Calculated properties

[HSE06] LiCa2YO4 (space group I41/amd): computed direct band gap = 5.48 eV
[HSE06] Fe3(BO3)2 (space group Pnnm): computed direct band gap = 3.14 eV
[HSE06] hexagonal BeTiN2 (beryllium titanium nitride) (space group P63mc): computed direct band gap = 2.96 eV
[HSE06] rhombohedral lanthanum(III) selenide (La2Se3) (space group R-3c): computed direct band gap = 3.21 eV, computed E_g (with SOC) = 3.02 eV, crystal density = 5.10 g/cm3, decomposition energy (negative if stable) = 71 meV per atom [measured: La2Se3 (I-43d): band gap 2.3 eV, density 6.32 g/cm³]
[HSE06+D3] zinc blende cadmium selenide: computed direct band gap = 1.58 eV, computed E_g (with SOC) = 1.45 eV, crystal density = 5.73 g/cm3, decomposition energy (negative if stable) = -348 meV per atom [measured: band gap 1.7 eV (sphalerite, 300 K, direct), band gap 1.7 eV (zincblende, 300 K), density 5.74 g/cm³ (zincblende, 300 K)]
[HSE06] orthorhombic Na2S·5H2O (space group Cmcm): computed direct band gap = 4.75 eV
[HSE06] monoclinic Zn2Al2S5 (zinc aluminum sulfide) (space group P21): computed direct band gap = 4.28 eV
[r2SCAN+rVV10] orthorhombic K2ZnZrSe4 (potassium zinc zirconium selenide) (space group Pmn21): computed direct band gap = 1.02 eV
[HSE06] hexagonal aluminum phosphate (AlPO4) (space group P6): computed direct band gap = 7.53 eV
[HSE06] orthorhombic Ba2CeCdO5 (barium cerium cadmium oxide) (space group Ima2): computed direct band gap = 4.06 eV
[HSE06] monoclinic MoTe2O7 (space group P21/c): computed direct band gap = 4.03 eV, computed E_g (with SOC) = 4.02 eV
[HSE06] cubic aluminum fluoride: computed direct band gap = 10.96 eV [measured: AlF3 (R-3c): band gap 11.0 eV (approximate value)]
[HSE06] Cu5AlS4 (space group I-4): computed direct band gap = 2.48 eV
[HSE06] triclinic rubidium ditungstate (Rb2W2O7) (space group P-1): computed direct band gap = 5.43 eV
[HSE06] monoclinic La2Zn2SbAsO2 (space group P2/m): computed direct band gap = 1.34 eV, crystal density = 6.36 g/cm3
[HSE06] monoclinic Ca5Si2O8(O2) (space group P21/c): computed direct band gap = 4.74 eV, crystal density = 2.95 g/cm3, decomposition energy (negative if stable) = 57 meV per atom
[r2SCAN] tetragonal barium superoxide (Ba(O2)2) (space group I41/amd): computed direct band gap = 1.35 eV
[HSE06] monoclinic lanthanum niobate (LaNbO4) (space group P2/c): computed direct band gap = 5.22 eV [measured: LaNbO4 (C2/c): optical gap 4.35 eV (from a fit that allows for excitons, at an unstated temperature, by diffuse reflectance, on a powder)]
[r2SCAN] monoclinic LaYO2(O2) (space group P21/m): computed direct band gap = 4.01 eV
[HSE06] AgInP2O7 (space group P21/c): computed direct band gap = 4.49 eV
[HSE06] In4Sb2S9 (space group P-3c1): computed direct band gap = 1.54 eV
[HSE06] monoclinic Sr3AlN3 (strontium aluminum nitride) (space group P21/c): computed direct band gap = 3.08 eV, computed E_g (with SOC) = 2.92 eV
[HSE06] Bi2MgO4 (space group P42/mbc): computed direct band gap = 3.31 eV
[HSE06] AgGa5Se8 (space group P1): computed direct band gap = 1.70 eV, computed E_g (with SOC) = 1.64 eV
[HSEsol] tetragonal Zn2AuInTe4 (zinc gold indium telluride) (space group I-42m): computed direct band gap = 1.05 eV, computed E_g (with SOC) = 0.79 eV, crystal density = 6.60 g/cm3, decomposition energy (negative if stable) = 6 meV per atom
[HSE06] orthorhombic scandium vanadate (ScVO4) (space group Cmcm): computed direct band gap = 4.64 eV [measured: ScVO4 (I41/amd): optical gap 3.49 eV (77 K, lowest band of the luminescence excitation spectrum)]
[HSE06+D3] P-phase sodium niobate (space group Pbcm): computed direct band gap = 3.95 eV, computed E_g (with SOC) = 3.94 eV, crystal density = 4.75 g/cm3, decomposition energy (negative if stable) = -52 meV per atom [measured: smallest direct gap 4.45 eV (295 K, spectroscopic ellipsometry), band gap 3.4 eV (approximate typical value), density 4.44 g/cm³ (lueshite)]
[HSE06] tetragonal Cs2Mg24Te25 (cesium magnesium telluride) (space group I-4m2): computed direct band gap = 2.43 eV
[HSE06] tetragonal GaAlSiS4 (space group I-4): computed direct band gap = 3.02 eV, computed E_g (with SOC) = 2.98 eV
[HSE06] monoclinic Cu2CdSnTe3Se (space group Cm): computed direct band gap = 0.65 eV
[HSE06] trigonal Ta3Fe4AlSb2 (tantalum iron aluminum antimonide) (space group P3m1): computed direct band gap = 1.26 eV, computed E_g (with SOC) = 1.25 eV
[r2SCANh] CaBeO2 (space group I-42d): computed direct band gap = 6.49 eV, crystal density = 3.35 g/cm3, decomposition energy (negative if stable) = 190 meV per atom